Calculated properties

crystal & symmetry & system & functional & remark & result & lab value \\
\hline
MoWTe$_4$ & #187 & +1.6% [1$\bar{1}$00] uniaxial strain, lateral dimensions fixed & rVV10 & without LO-TO splitting & highest zone-center phonon frequency 270 cm⁻¹ & - \\
Sc2YAlO6 & R3 & - & MACE-MPA-0 (machine-learned potential) & - & volume 11.6 Å³ per atom & - \\
InMnNi$_2$ & #225 & under biaxial strain of -2.4% in the (001) plane, other dimensions fixed & PBE & - & net magnetic moment 1.04 μB per atom & unstrained InMnNi2 (L21, Fm-3m): saturation moment per atom = 1.11 μB (spontaneous magnetisation at 4.2 or 5 K) \\
cubic perovskite AlLaO$_3$ & - & biaxially strained by -2% in the (111) plane & r2SCAN & - & energy relative to the unstrained cell 14.01 meV/atom; mean in-plane stress, positive in tension -10.71 GPa & - \\
Zn2HfSnO6 & R3 & - & MACE-MPA-0+D3(BJ) (machine-learned potential) & - & formation energy -2.30 eV per atom & - \\
Ta$_3$Nb & #65 & - & WC & - & lowest optical phonon at the zone centre (negative if imaginary) 66.36 cm⁻¹ & - \\
MoGaAs & I4mm & +1.6% biaxial strain in the (110) plane & LDA & - & density of states within about 0.2 eV of the Fermi level 0.249 states/eV per atom; mean Fermi velocity 3.645 10⁵ m/s; energy relative to the unstrained cell 9.457 meV/atom; mean in-plane stress, positive in tension 6.113 GPa & - \\
MnCuSb & #119 & - & AM05 & - & net magnetic moment 0.00 μB per atom & - \\
CdBe4S5 & R3m & - & PET-OMAD-S (machine-learned potential) & - & bulk modulus 81 GPa & - \\
SnGeS$_2$Se$_2$ & #6 & +2.4% [001] uniaxial strain, lateral dimensions fixed & B3LYP & - & calculated smallest direct gap 1.554 eV & - \\
Ni$_3$PdSi$_4$ & #26 & - & SevenNet-l3i5 (machine-learned potential) & - & shear modulus (Hill average) 44.86 GPa; Young's modulus (Hill average) 123.2 GPa; Poisson's ratio (Hill average) 0.373; longitudinal speed of sound in a polycrystal 5.925 km/s; transverse speed of sound in a polycrystal 2.663 km/s; elastic Debye temperature 380.8 K & - \\
3C-GaP & - & - & PBE & - & volume 21.0 Å³ per atom & volume = 20.24 Å³/atom (diffraction) \\
BaMgVO4 & I4mm & - & LDA & - & formation energy -2.73 eV per atom & - \\
Ti2RuFe & P4/mmm & - & MACE-MPA-0 (machine-learned potential) & - & formation energy -0.58 eV per atom & - \\
Al$_2$CuCo & #123 & - & WC & - & density of states within about 0.2 eV of the Fermi level 0.397 states/eV per atom; mean Fermi velocity 5.544 10⁵ m/s; spin polarisation near the Fermi level 0.45 %; largest spin moment on one atom 0.475 μB & - \\
InGaP$_2$ & #12 & - & PBE & - & volume 19.2 Å³ per atom & - \\
Nb$_3$AsP$_2$ & #8 & Cm atomic arrangement with 42% mixed pairs & r2SCAN & - & density of states within about 0.4 eV of the Fermi level 0.253 states/eV per atom & - \\
AlGa$_2$N$_3$ & #186 & - & PBEsol & - & formation energy -0.92 eV per atom & - \\
Al$_5$GaP$_3$As$_3$ & #156 & - & PBEsol+D3(BJ) & - & formation energy -0.41 eV per atom & - \\
ScBiO$_3$ & #160 & - & PBEsol & - & formation energy -2.39 eV per atom & - \\
rock-salt TaC & Fm-3m & - & r2SCAN & without LO-TO splitting & highest zone-center phonon frequency 541 cm⁻¹ & - \\
gamma-Fe & - & - & PET-OMat-S (machine-learned potential) & not the ground state & bulk modulus 106 GPa & bulk modulus = 127 GPa (fcc, zero-pressure term of linear pressure fit, synchrotron X-ray diffraction) \\
In$_2$ClBr & #38 & - & PET-OMat-S (machine-learned potential) & - & formation energy -0.89 eV per atom & - \\
AlIn$_2$AsSb$_2$ & #156 & - & r2SCAN+D3(BJ) & - & formation energy -0.27 eV per atom & - \\